At the DFT (LDA) level, BaGa3Si (barium gallium silicide) (I4mm, No. 107) shows a computed band gap of 0.0 eV.

At the DFT-r2SCAN level, SrPb2Br5Cl (Cm) (on the lattice of CaPb2Br5Cl) shows a computed band gap of 3.8 eV.

According to DD-r²SCANH, PbRbSbBr5Cl (P1, No. 1) (remark: doubtful: the cells may differ in a second way, such as a distortion that only some of them made, so their differences needn't come from the stated change) has a computed band gap of 4.7 eV.

At the DFT-r2SCAN level, tetragonal YNbO4 (I41/a) (-0.75% uniaxial strain along [001]) shows a computed band gap of 4.3 eV. Experiment gives unstrained YNbO4 (C2/c) a band gap of 4.1 eV (powder, absorption edge and luminescence excitation).

According to DFT-HSE06, intermetallic Y2Pt3PdAl2 (P3m1, No. 156) has a computed band gap of 0.0 eV.

According to HISS+SOC, CuIn4AlS8 (P-42m) has a computed band gap of 2.3 eV.

At the DFT-HSE06 level, ScY3C2Te2 (P3m1, No. 156) shows a computed band gap of 0.0 eV.

At the r²SCAN+rVV10 level, InS (Pnnm) (-0.5% biaxial strain in the (100) plane) shows a computed band gap of 1.5 eV. When unstrained InS (β, orthorhombic, Pnnm) is measured, the band gap is 2.07 eV (indirect).

According to r²SCAN+SOC, Cd2LaS3 (cadmium lanthanum sulfide) (P-3m1, No. 164) has a computed band gap of 0.0 eV.

According to MS-B86bl, CdPbCaO2ICl (Cm, No. 8) has a computed band gap of 3.1 eV.

According to DFT-HSE06, ScZrSi4 (scandium zirconium silicide) (F-43m, No. 216) has a computed band gap of 0.0 eV.

At the DFT (LDA) level, ordered ScP0.25Sb0.75 (Cmmm, No. 65) shows a computed band gap of 0.0 eV.

According to DFT-HSE06, LiEuSF (P4/nmm, No. 129) has a computed band gap of 2.6 eV.

At the DFT-PBEsol level, PdSnF6 (palladium tin fluoride) (R-3, No. 148) ((0001) in-plane biaxial strain of +1.5%) shows a computed band gap of 0.0 eV.

At the r²SCAN+rVV10 level, Zn3AsBr3 (Pm) shows a computed band gap of 1.6 eV.

At the rSCAN level, 1T-PtS2 (under 1.5 GPa pressure) shows a computed band gap of 0.4 eV. As measured, PtS2 (P-3m1) at ambient pressure has a band gap of 0.95 eV.

At the r²SCAN+SOC level, InGaAl2P4 (indium gallium aluminum phosphide) (P-42m, No. 111) shows a computed band gap of 1.9 eV.

According to r²SCANh, ordered In0.75Ga0.25As (Amm2, No. 38) has a computed band gap of 0.5 eV. Experimentally, In0.75Ga0.25As (alloy, F-43m) has a band gap of 0.57 eV (12 K, band-to-band photoluminescence peak).

According to HISS, intermetallic Fe2PtPd (P4/mmm, No. 123) ((001) in-plane biaxial strain of +0.8%) (remark: doubtful: it relaxed to a cell whose proportions differ from the given one's by over 8%) has a computed band gap of 0.0 eV.

At the PBEsol+SOC level, intermetallic Ir4Co (I4/m, No. 87) shows a computed band gap of 0.0 eV.

According to DFT-HSE06, 2H-SiC ((11-20) in-plane biaxial strain of -1.5%) has a computed band gap of 3.1 eV. Measurements on unstrained SiC (2H, P63mc) find a band gap of 3.2 eV.

According to DFT-HSE06, intermetallic ScTiFe4 (F-43m, No. 216) (remark: doubtful) has a computed band gap of 0.0 eV.

At the DFT-PBEsol level, Pb5Mg2Se2Te5 (R3m, No. 160) (remark: doubtful: the gap is so narrow that the bands may be crossed or inverted) shows a computed band gap of 0.1 eV.

According to DD-RSH-CAM, MgSiO3 (C2/m) (+2.4% biaxial strain in the (001) plane) has a computed band gap of 8.6 eV. When unstrained MgSiO3 (enstatite, Pbca) is measured, the band gap is 8.8 eV (300 K, normal-incidence specular reflectance).